DFT results

- Ti2TaSn [Cmcm]: MS0 average volume per atom 17.7 A^3/atom
- YCl [C2/m, monoclinic]: optPBE-vdW average volume per atom 28.4 A^3/atom
- SnNi$_{3}$ [I4/mmm, tetragonal], -3% (110) biaxial strain: r²SCAN+rVV10 calculated band gap E$_{g}$ 0.00 eV [experiment: unstrained SnNi3 (P63/mmc): band gap 0 eV (metallic, no gap)]
- ZnLiCu$_{2}$La$_{4}$Si$_{4}$ [Imm2, orthorhombic]: BEEF-vdW formation enthalpy -0.59 eV per atom
- Rh$_{2}$Re [Cmcm, orthorhombic], -1% (010) biaxial strain: DFT (r2SCAN) average volume per atom 13.7 A^3/atom
- Ca4Zn [I4/mmm], on the lattice of Sr4Zn: DFT (PBEsol) mean NN distance 3.586 angstrom, d$_{avg}$ (Ca site to first-shell neighbours) 4.000 angstrom
- TaLaO$_{4}$ [C2/m, monoclinic], in the LuTaO$_{4}$ lattice: DFT (r2SCAN) mean NN distance 1.942 angstrom, average nearest-neighbor distance at the 6-coordinate La site 2.324 angstrom
- Pt$_{4}$Ir [I4/m, tetragonal]: revTPSS density of electronic states g(E) within roughly 0.4 eV on either side of the Fermi level 1.398 states/eV per atom
- Co$_{4}$YMg [F$\bar{4}$3m, cubic]: rVV10 density of electronic states g(E) within roughly 0.2 eV on either side of the Fermi level 1.276 states/eV per atom, electron spin polarization in an energy window around E$_{F}$ -73.12 %, highest spin moment of any atom 1.300 μB [experiment: ordered moment 1 μB (for Co, spontaneous magnetization per Co atom)]
- ThCdK$_{2}$TeS$_{3}$ [Pm, monoclinic]: r²SCAN+D4 average volume per atom 29.2 A^3/atom
- AlN [P4$_{2}$/mnm, tetragonal], at 6 gigapascals: HSE06+BSE 589 nm refractive index with excitonic contributions included 2.130 [experiment: AlN (P63mc) at ambient pressure: refractive index 2.15 (infrared)]
- Pt$_{5}$Mn [Cmmm, orthorhombic], under biaxial strain of +2% in the (010) plane, other dimensions fixed: r²SCAN+rVV10 net magnetization 0.88 μB per atom
- tetradymite-type Sb$_{2}$SeTe$_{2}$ [R$\bar{3}$m, rhombohedral], +4.5% shear deformation between [1$\bar{1}$00] and [0001]: sX-LDA E$_{strained}$ − E$_{unstrained}$ 3.830 meV/atom, shear stress τ 0.824 GPa
- In$_{3}$P$_{2}$As [P6$_{3}$mc, hexagonal]: DFT (LDA) (remark: doubtful: the gap is so narrow that the bands may be inverted) directional harmonic mean hole mass ⟨1/m$_{h}$*⟩⁻¹ 0.065 m_e
- RhNiZn2 [Fm-3m]: PBEsol+DMFT maximum long-time d-shell magnetic moment in the paramagnetic phase 0.082 μB, maximum short-time (τ = 0) d-shell moment 1.014 μB, QP mass enhancement 1.340
- Al$_{2}$SrS$_{4}$ [I422, tetragonal], +1.6% (110) biaxial strain: DFT (PBEsol) softest optical mode frequency at q = 0 (negative if unstable) 61.74 cm^-1, ε$_{∞}$ (isotropic average) 4.803, long-wavelength refractive index n$_{∞}$ averaged over polarisation directions 2.192
- Si$_{5}$C$_{3}$SnGe [Cm, monoclinic]: DFT (PBEsol) mass density 4.361 g/cc, mean NN distance 2.026 angstrom, cell length a 19.98 angstrom, lattice constant b 3.076 angstrom, unit-cell edge length c 4.674 angstrom, β (conventional cell) 102.9 °
- Al$_{4}$FeMn$_{3}$ [P4/mmm, tetragonal], -1.5% (110) biaxial strain: v2-sregTM calculated band gap E$_{g}$ 0.00 eV
- Cu2FeSiS4 [I-42m]: rMS-RPBEl (remark: not the ground state) highest spin moment of any atom 3.302 μB [experiment: Cu2FeSiS4 (Pmn21): ordered moment 2.9 μB (for Fe, give or take 0.1, at 2 K, by neutron diffraction, on a powder)]
- ZnHgS$_{2}$ [Pna2$_{1}$, orthorhombic], under biaxial strain of +2% in the (001) plane, other dimensions fixed: hybrid DFT (HSE06) calculated band gap E$_{g}$ 1.63 eV
- W$_{6}$B$_{3}$C [Amm2, orthorhombic]: r²SCAN+SOC formation enthalpy -0.03 eV per atom
- AlPt$_{2}$Mg [I4/mmm, tetragonal]: hybrid DFT (HSE06) θ$_{D}$ from elastic constants 335.1 K
- AuP$_{2}$ [P2$_{1}$/c, monoclinic]: DFT (r2SCAN) average volume per atom 19.2 A^3/atom
- SnGeSi$_{6}$ [Pmm2, orthorhombic], +4.5% shear deformation between [010] and [001]: GFN1-xTB (tight binding) E$_{strained}$ − E$_{unstrained}$ 6.370 meV/atom, shear stress τ 1.953 GPa